Calculated properties

K₂YO₆I [Fm-3m], +3% (001) biaxial strain by rVV10 → wavenumber of the lowest-lying optical phonon at the Brillouin zone centre (negative if imaginary) 75.91 cm⁻¹
arsenic trioxide [P31c], at 7.5 gigapascals by DFT-r2SCAN (remark: without LO-TO splitting) → top zone-centre optical mode 764 cm⁻¹ [experiment: As2O3 (P21/c) at ambient pressure: highest zone-centre phonon = 814 cm⁻¹ (Raman)]